formula & symmetry & method & result & lab value \\
\hline
Pb$_{2}$Zn$_{3}$STe$_{4}$ & R3m, #160 & PBEsol & formation energy per atom -0.28 eV/atom & - \\
Na2In3Br5 & C2/m & evGW0@r2SCAN & computed lowest direct band-gap energy E$_{dir}$ 3.413 eV & - \\
Al$_{5}$AsSb$_{4}$ & R3m, #160 & r2SCAN & formation energy per atom -0.30 eV/atom & - \\
LaAuS2 & Pnnm & HSE06 & formation energy per atom -1.56 eV/atom & - \\
MgSn2ZnTe4 & C2/m & HSE06 & formation energy per atom -0.42 eV/atom & - \\
HfZr$_{2}$VN$_{4}$ & P3m1, #156 & PET-OMat-S (machine-learned potential) & shear modulus (VRH average) 116.4 GPa; Hill-averaged Young's modulus 301.5 GPa; C11 433.2 GPa; C12 136.1 GPa; C13 143.6 GPa; C33 498.6 GPa & - \\
Zr3RhGa5 & P-62m & vdW-DF-cx & DOS near E$_{F}$ (about ±0.2 eV) 0.392 states/eV per atom & - \\
Ba$_{2}$Au & P-3m1, #164 & WC & formation energy per atom -0.40 eV/atom & - \\
AgAcPb$_{2}$Se$_{4}$ & I4/mmm, #139 & r2SCAN & lowest ω$_{opt}$(Γ) (< 0 if imaginary) -38.11 cm^-1 & - \\
BaMgBiBr & R-3m, #166 & PBEsol & formation energy per atom -1.28 eV/atom & - \\
K2NiF4-type Ca2SiO4 & I4/mmm & rigid-ion Morse (force field) & mean atomic volume 11.0 Å³ per atom & Ca2SiO4 (P21/c): volume = 12.32 Å³/atom (diffraction) \\
MgCu$_{2}$ZnGa$_{2}$ & P-3m1, #164 & HSE06 & DOS near E$_{F}$ (about ±0.2 eV) 0.241 states/eV per atom; C11 156.0 GPa; C12 68.18 GPa; C13 49.72 GPa; C33 64.64 GPa; C44 -5.26 GPa & - \\